First-principles data

r²SCAN+D4, with HSE06's ε∞ gives perovskite ErFeO3 a static dielectric constant ε_0 of 27.6.
r²SCAN0 predicts that Sr2YNbO6 [P2_1/c] has a static dielectric constant ε_0 of 28.0. Measurements on it find a static permittivity of 32 (ceramic, microwave frequency).
BLYP predicts that CaSnSiO5 [C2/c] has a static dielectric constant ε_0 of 18.8. In experiments on CaSnSiO5 (C2/c), the static permittivity is 11.4 (polycrystal, microwave dielectric measurement).
GGA-PBEsol gives euclase (BeAlSiO4(OH)) a static dielectric constant ε_0 of 6.8. When BeAlSiO4(OH) (P21/c) is measured, the static permittivity is 6.64 (a mean over directions, by parallel-plate capacitance, on a single crystal).
r²SCAN predicts that antifluorite Mg2Ge [Fm-3m] has a static dielectric constant ε_0 of 19.6. As measured, it has a static permittivity of 21.7.
DFT-LDA predicts that diopside (CaMgSi2O6) [C2/c] has a static dielectric constant ε_0 of 8.3. Experimentally, CaMgSi2O6 (C2/c) has a static permittivity of 7.16 (diopside).
HSE06+D3 gives SrGa2O4 [P2_1/c] a static dielectric constant ε_0 of 9.5. Experimentally, it has a static permittivity of 9.2 (ceramic, microwave frequency, sintered at 1275 C).
r²SCAN+D4 gives rocksalt KBr a static dielectric constant ε_0 of 4.7. Experimentally, it has a static permittivity of 4.81.